Computed values

formula & symmetry & case & method & remark & result & measured \\
\hline
TlAsS2 & R-3m & - & AM05 & - & theoretical band gap 0.23 eV & TlAsS2 (lorandite, P21/c): band gap = 1.8 eV \\
tetragonal ScGeGaTe$_{4}$ & I$\bar{4}$m2 & - & PBEsol & - & energy of formation -0.41 eV/atom & - \\
In$_2$GaAlSbAs$_3$ & Cm & - & PBEsol & - & lattice constant a 14.09 Å; lattice constant b 4.233 Å; lattice constant c 7.329 Å; density 5.193 g/cm³; mean distance to the nearest neighbour 2.546 Å; β of the conventional cell 100.1 ° & - \\
tetragonal NbRuSr$_{2}$O$_{6}$ & I4/m & -1.5% biaxial strain in the (001) plane & SevenNet-l3i5 (machine-learned potential) & - & volume 12.8 Å³/atom & - \\
In$_2$GaAlO$_6$ & P$\bar{6}$m2, #187 & - & PBEsol & - & shear modulus (Hill average) 83.28 GPa; Young's modulus (Hill average) 218.2 GPa; elastic constant C11 289.3 GPa; elastic constant C12 152.5 GPa; elastic constant C13 135.9 GPa & - \\
Si3N4 & I-43d & on the lattice of Ge3N4 & MACE-MPA-0 (machine-learned potential) & without LO-TO splitting & top optical phonon 687 cm-1 & unstrained Si3N4 (P63/m): highest zone-centre phonon = 1047 cm⁻¹ (Raman) \\
L12 Ni$_{3}$Si & - & - & PBE & doubtful & density of states within about 0.2 eV of the Fermi level 0.477 states/eV per atom & - \\
MoReS4 & - & sheet, -0.75% biaxial strain in its plane & PBE & - & work function 4.47 eV & - \\
rhombohedral GeSi$_{3}$ & R3m & -1.2% biaxial strain in the (0001) plane & PBE0 & - & theoretical band gap 1.64 eV & - \\
InAgBr2 & R3m & - & PBEsol & - & energy of formation -0.46 eV/atom & - \\
Cu3S2 & P4mm & - & WC & - & energy of formation -0.18 eV/atom & - \\
hexagonal NbCrN$_{2}$ & P$\bar{6}$m2 & - & MACE-MPA-0 (machine-learned potential) & not the ground state & bulk modulus 229 GPa & - \\
cubic Ag & Fm$\bar{3}$m & - & rSCAN & - & elastic constant C44 47.14 GPa; Poisson's ratio (Hill average) 0.367; longitudinal speed of sound in a polycrystal 3.761 km/s; transverse speed of sound in a polycrystal 1.724 km/s; elastic Debye temperature 223.8 K & C44 = 45.3 GPa (single crystal, 298 K), Poisson's ratio = 0.37 (fcc, 298 K), longitudinal speed of sound = 3.7 km/s (isotropic material), transverse speed of sound = 1.6 km/s (isotropic), Debye temperature = 226 K \\
monoclinic Mg$_{2}$Li$_{4}$SiGeO$_{8}$ & Pm & - & PBEsol & - & volume 10.5 Å³/atom & - \\
tetragonal GeS$_{2}$ & I$\bar{4}$2d & - & PBE+D3(BJ) & - & volume 22.9 Å³/atom & volume = 22.88 Å³/atom (diffraction) \\
Ti2WVSi4 & Pmmm & - & r²SCAN & - & density of states within about 0.2 eV of the Fermi level 0.497 states/eV per atom & - \\
tetragonal NbZrBa$_{2}$O$_{6}$ & P4/mmm & -1.5% uniaxial strain along [001] & PET-MAD-S 1.6 (machine-learned potential) & - & energy relative to the unstrained cell 2.966 meV/atom; uniaxial stress, positive in tension -4.550 GPa & - \\
Ga2TeSe & P-6m2 & +2.4% biaxial strain in the (0001) plane, other dimensions held & LDA & - & energy relative to the unstrained cell 9.744 meV/atom; mean in-plane stress, positive in tension 2.375 GPa & - \\
monoclinic In$_{4}$Ag$_{6}$AuCu & Cm & - & PET-OMat-S (machine-learned potential) & - & shear modulus (Hill average) 17.06 GPa; Young's modulus (Hill average) 47.47 GPa; Poisson's ratio (Hill average) 0.392; longitudinal speed of sound in a polycrystal 3.104 km/s; transverse speed of sound in a polycrystal 1.310 km/s; elastic Debye temperature 165.2 K & - \\
cubic NaH & Fm$\bar{3}$m & -1% biaxial strain in the (001) plane & PET-OMat-S (machine-learned potential) & - & lowest optical phonon at the zone centre (negative if imaginary) 427.8 cm⁻¹ & - \\
orthorhombic TiGeO$_{4}$ & Cmmm & - & PET-OMat-S (machine-learned potential) & - & lowest optical phonon at the zone centre (negative if imaginary) 74.07 cm⁻¹ & - \\
TaAs2 & C2/m & +1.6% biaxial strain in the (010) plane & PBEsol & - & lattice constant a 9.494 Å; lattice constant b 3.340 Å; lattice constant c 7.879 Å; density 10.12 g/cm³; mean distance to the nearest neighbour 2.621 Å; shortest distance from Ta to its first shell of neighbours 2.668 Å & TaAs2 (monoclinic C2/m): a = 9.343, b = 3.386, c = 7.762 Å (X-ray powder diffraction, on the paper's own axes); unstrained TaAs2 (NbAs2 type, C2/m): density = 10.34 g/cm³ (X-ray density, X-ray diffraction) \\
tetragonal PtFeB$_{2}$ & I$\bar{4}$m2 & - & SCAN & - & net moment 0.31 μB/atom & - \\
monoclinic PtHfS$_{4}$ & P2/m & +1.6% biaxial strain in the (001) plane, other dimensions held & optB88-vdW & - & theoretical band gap 0.62 eV & - \\